Q: What does PBE+D3(BJ) give for a chlorine-on-oxygen substitution (next to 2 Zn) in ZnSn3O4 [Pmm2, no. 25] (1/16 substitution)?
A: The substitution energy E_sub is 1.76 eV.

Task: estimate the LDA result for the (11-20) surface of Bh CoPt [P-6m2] (8.0 Å film).
Answer: workfunction 5.39 eV

Task: estimate the PET-OMat-S (machine-learned potential) result for the (010) Fe3Mn2 surface [Fmmm, no. 69] (5.9 Å thin film).
Answer: surface energy σ 2.45 J/m²

Q: What does PW91 give for an arsenic-on-oxygen substitution (site 2 of 3) in TiSi3O8 [Immm, no. 71] (1/24 substitution)?
A: The net spin magnetization integrated over the cell is 0.999 μ_B and the maximum site-projected spin moment is 0.634 μ_B.

Q: What does PBE give for a niobium-on-tin substitution in ordered Sn0.5Si0.5O2 [P-421m, no. 113] (1/4 substitution)?
A: The net spin magnetization integrated over the cell is 1 μ_B and the maximum site-projected spin moment is 0.723 μ_B.

Task: estimate the PBE0@PBE result for 3R-GaSe.
Answer: calculated smallest direct gap 1.899 eV
Experiment gives GaSe (R3m) a band gap of 2.0 eV.

Q: What does PBE give for FeCu3Co4Mn4Ni4 [I4mm]?
A: The volume per atom is 11.6 A^3/atom.

Q: What does HSE06@PBE give for a 2D sheet of SiSSe [P3m1, no. 156] (3-layer slab)?
A: The calculated smallest direct gap is 1.726 eV.

Q: What does PW91 give for VGaC2 [P3m1, no. 156]?
A: The density of states N(E) averaged over approximately EF ± 0.4 eV is 0.368 states/eV per atom.

Q: What does r2SCAN give for a neutral iridium vacancy in IrWO4 [I41md, no. 109] (24-site supercell)?
A: The mean outward relaxation of the nearest neighbours around the defect is 0.116 Å and the largest displacement magnitude among host-lattice atoms is 0.196 Å.

Task: estimate the r2SCAN result for a nitrogen-on-oxygen substitution (3-fold site) in ScHO2 [Cmc21, no. 36] (doped with 25% nitrogen).
Answer: net spin magnetization integrated over the cell 1 μ_B and maximum site-projected spin moment 0.233 μ_B

Q: What does PBE+D3(BJ) give for an arsenic-on-selenium substitution (next to 3 Hf) in HfTaSe4 [P-6m2, no. 187] (1/16 substitution)?
A: The lattice parameter along the a axis is 3.521 Å, the length of lattice vector c is 12.59 Å, the doped-site bond distance d_avg, averaged over the 3 nearest neighbours is 2.670 Å and the change in average atomic volume is -0.857 %.